r2SCAN gives LiRhSe2 (space group P-3m1, #164) a volume per atom of 18 A^3/atom. r2SCAN predicts that Cs20K6Si6O25 (space group R-3) (no spin) has a volume per atom of 25 A^3/atom. As measured, ZrSiTe (P4/nmm) has a volume of 21.66 Å³/atom (295 K, diffraction). r2SCAN predicts that ZrSiTe (space group P4/nmm) has a volume per atom of 23 A^3/atom. r2SCAN predicts that KSrFe4As4 (space group P4/mmm, #123) has a volume per atom of 21 A^3/atom. r2SCAN+rVV10 gives Cu2BrCl (space group I-42d, #122) a volume per atom of 20 A^3/atom. HSE06+D3 gives copper aluminium ditelluride (space group P-4m2, #115) a volume per atom of 26 A^3/atom. r2SCAN+rVV10 gives Na3Cu3Se2S (space group Cmcm) a volume per atom of 19 A^3/atom. PBE gives OsRh3 (space group R-3m, #166) a volume per atom of 14 A^3/atom. When WC (P-6m2) is measured, the volume is 10.38 Å³/atom (diffraction). r2SCAN+rVV10 predicts that WC (space group Fm-3m) has a volume per atom of 10 A^3/atom. r2SCAN predicts that ZrFe2Si2 (space group I4/mmm, #139) (spin-paired calculation) has a volume per atom of 14 A^3/atom. r2SCAN predicts that Li2MgTi2N4 (space group P-4m2, #115) has a volume per atom of 11 A^3/atom. r2SCAN gives Pa2NiIn4Te2 (space group I4/mmm, #139) a volume per atom of 25 A^3/atom. r2SCAN gives RbBaAl3Si (space group P4/nmm, #129) a volume per atom of 28 A^3/atom. r2SCAN+D4 predicts that CdSb2O4 (space group P2/m, #10) has a volume per atom of 16 A^3/atom. Experiment gives ZrCl (R-3m) a volume of 22.37 Å³/atom (diffraction). optB86b-vdW gives ZrCl (space group R-3m) a volume per atom of 22 A^3/atom. As measured, ErNiB4 (I4/mmm) has a volume of 9.97 Å³/atom (diffraction). r2SCAN gives ErNiB4 (space group Pbam, #55) a volume per atom of 9 A^3/atom.